[MACE-MPA-0 (machine-learned potential)] tetragonal Zn4SnSb (P4/mmm, #123): volume = 22.4 Å³/atom
[MACE-MPA-0 (machine-learned potential)] CsGaH4 (F-43m): volume = 19.9 Å³/atom
[HISS] tetragonal CuCd2GaS4 (I-4, #82): volume = 21.7 Å³/atom
[r²SCAN+rVV10] Ba3Mn2O8 (R-3m): volume = 15.3 Å³/atom; vs observed: volume = 15.53 Å³/atom (295 K, diffraction)
[r2SCAN] stannite Ag2ZnSiSe4: volume = 24.1 Å³/atom
[PBEsol] hexagonal BaGeTeO6 (P-6c2, #188): volume = 14.6 Å³/atom
[r2SCAN] tetragonal CaCo2Si2 (I4/mmm, #139), (001) biaxial strain, ε = +2.4%: volume = 15.2 Å³/atom
[LAK] LuScAsTe (R3m): volume = 24.9 Å³/atom